PBEsol predicts that Sc2InN3 in P4/mmm (uniaxial strain ε = +1.5% along [001]) has an energy relative to the unstrained cell of 2.143 meV/atom and a uniaxial stress, positive in tension of 3.790 GPa.

LDA gives Mo2S3Se in P21/m (-1.2% isotropic strain within the (001) plane) an energy relative to the unstrained cell of 4.642 meV/atom and a mean in-plane stress, positive in tension of -3.568 GPa.

r2SCAN gives Cu6Sn5 in C2/c (-1.5% biaxial strain in the (001) plane) a volume of 17.4 Å³/atom. Measurements on unstrained Cu6Sn5 (C2/c) find a volume of 17.78 Å³/atom (diffraction).

PET-OMat-S (machine-learned potential) predicts that LaBiS3 in P3m1 (constrained to the LaYS3 lattice) (remark: without LO-TO splitting) has a highest zone-center phonon frequency of 256 cm-1.

RPBE gives VCo2 in P-3m1 a density of states at the Fermi level of 1.367 states/eV per atom, a mean Fermi velocity of 2.606 10⁵ m/s, a spin polarisation near the Fermi level of -29.81 % and a largest spin moment on one atom of 0.957 μB.

LDA predicts that BiO2 in P42/mnm (uniaxial strain ε = +3.6% along [001]) has a density of states within about 0.2 eV of the Fermi level of 0.372 states/eV per atom.

MACE-MPA-0 (machine-learned potential) predicts that WMoCSi in P3m1 has a shear modulus (Hill average) of 85.94 GPa, a Young's modulus (Hill average) of 229.5 GPa, an elastic constant C11 of 344.3 GPa, an elastic constant C12 of 159.0 GPa, an elastic constant C13 of 187.1 GPa and an elastic constant C33 of 334.5 GPa.

PBEsol predicts that alpha-quartz SiO2 (uniaxial strain ε = +2.25% along [0001]) has a lattice constant a of 4.955 Å, a lattice constant c of 5.576 Å, a density of 2.525 g/cm³, a mean distance to the nearest neighbour of 1.621 Å, a shortest distance from Si to its first shell of neighbours of 1.621 Å and a longest distance from Si to its first shell of neighbours of 1.625 Å. When unstrained SiO2 (α-quartz, P3121) is measured, a = 4.9, c = 5.397 Å (single crystal) and the density is 2.648 g/cm³.